Measurements on TiNiO3 (R-3) find a volume of 10.11 Å³/atom (diffraction).
Task: estimate the HSE06+D3 result for ilmenite TiNiO₃ (remark: D3 may have made this false).
Answer: average volume per atom 10 Å3/atom

Task: estimate the DFT-HSE06 result for wolframite-type WNiO₄ (on the r2SCAN+D4 structure) (remark: on the structure from r²SCAN+D4, of the electrons alone, at long wavelengths).
Answer: refractive index n 2.24 and linear birefringence 0.125

When Th3Si2 (P4/mbm) is measured, the formation enthalpy is -284.9 kJ/mol (tetragonal, 298 K).
Q: What does vdW-DF2 give for Th₃Si₂ in P4/mbm, no. 127?
A: The formation energy from the elements is -0.5 eV atom⁻¹.

Task: estimate the DFT-r2SCAN result for Rb₄GeP₄S₁₂ in C2/c, no. 15.
Answer: formation energy from the elements -0.8 eV atom⁻¹

Experiment gives GeI2 (P-3m1) a = 4.249 Å (CdI2 type).
Task: estimate the revTPSS result for CdI2-type GeI2 in P-3m1 (remark: it relaxed far from the starting structure).
Answer: unit-cell edge length a 4.250 Å and lattice parameter c 8.821 Å

Measurements on NdGaO3 (Pnma) find a volume of 11.44 Å³/atom (diffraction).
Task: estimate the PBE0 result for NdGaO3 in Pnma.
Answer: average volume per atom 12 Å3/atom

Measurements on InCuO2 (R-3m) find a = 3.292, c = 17.388 Å (delafossite).
Q: What does SCAN give for 3R-InCuO₂?
A: The unit-cell edge length a is 3.303 Å and the lattice parameter c is 17.259 Å.

Task: estimate the B3LYP result for Ni₂TmB₂C in I4/mmm, no. 139.
Answer: average volume per atom 11 Å3/atom

Q: What does OFR2 give for D03-ordered AlFe₃?
A: The average volume per atom is 12 Å3/atom.

In experiments on Cs3Sb2Br9 (P-3m1), the optical gap is 2.66 eV (powder, exciton absorption peak).
Q: What does r2SCAN+D3 give for Cs₃Sb₂Br₉ in P-3m1, no. 164?
A: The theoretical lowest direct bandgap is 2.07 eV.

Task: estimate the PBE+U result for Cr₅TlSe₈ in C2/m, no. 12.
Answer: spin moment per Cr atom 3.20 μB

Measurements on Ag2SO4 (Fddd) find a volume of 13.40 Å³/atom (diffraction).
Task: estimate the r2SCAN+rVV10 result for orthorhombic Ag₂SO₄ in Fddd, no. 70.
Answer: average volume per atom 13 Å3/atom

Task: estimate the HSE06+D3 result for alpha-KHF₂ in I4/mcm, no. 140.
Answer: theoretical band gap 9.4 eV

Experimentally, ZnAs (Pbca) has a band gap of 0.9 eV (diffuse reflectance).
Q: What does DFT-r2SCAN give for CdSb-type ZnAs?
A: The theoretical band gap is 0.6 eV.

Experiment gives SbI3 (R-3) a volume of 42.20 Å³/atom (diffraction).
Task: estimate the DFT-HSE06 result for rhombohedral SbI₃.
Answer: average volume per atom 49 Å3/atom

In the lab, Ti2O3 (R-3c) shows a = 5.172, c = 13.68 Å.
Q: What does optB86b-vdW give for corundum-type Ti₂O₃ in R-3c, no. 167?
A: The unit-cell edge length a is 5.077 Å and the lattice parameter c is 13.884 Å.

Experimentally, CaMg(CO3)2 (R-3) has a = 4.803 Å (dolomite, single crystal, X-ray diffraction).
Task: estimate the vdW-DF-cx result for dolomite CaMg(CO3)2 in R-3.
Answer: unit-cell edge length a 4.827 Å and lattice parameter c 15.905 Å

As measured, TiSr2O4 (I4/mmm) has a formation enthalpy of -2288 kJ/mol, or -3.387 eV/atom (298 K, Kubaschewski's thermochemical tables).
Task: estimate the DFT-PBE result for Ruddlesden-Popper TiSr₂O₄ in I4/mmm, no. 139.
Answer: formation energy from the elements -3.0 eV atom⁻¹

Measurements on Sc2Co (I4/mcm) find a volume of 19.04 Å³/atom (diffraction).
Q: What does PBE0 give for Sc2Co in I4/mcm?
A: The average volume per atom is 20 Å3/atom.

As measured, TaTlS3 (Pnma) has a volume of 22.97 Å³/atom (diffraction).
Task: estimate the vdW-DF2 result for TaTlS₃ in Pnma, no. 62.
Answer: average volume per atom 26 Å3/atom

Task: estimate the DFT-PBE result for pyrite-type RhSe2 in Pa-3.
Answer: total magnetic moment per atom 0.0 μ_B/atom

Q: What does PBE0 give for A15 Mo3Al in Pm-3n?
A: The formation energy from the elements is -0.3 eV atom⁻¹.

As measured, KI (Fm-3m) has a band gap of 6.0 eV (rocksalt).
Q: What does G₀W₀@r2SCAN give for rock-salt KI (on the r2SCAN+rVV10 structure)?
A: The theoretical band gap is 6.6 eV.

In the lab, Pb3B3O10N (Pnma) shows a = 10.348, b = 7.891, c = 11.212 Å (293 K, diffraction, on the paper's own axes).
Q: What does SCAN give for Pb₃B₃O₁₀N in Pnma, no. 62?
A: The unit-cell edge length a is 10.356 Å, the length of lattice vector b is 7.988 Å and the lattice parameter c is 11.093 Å.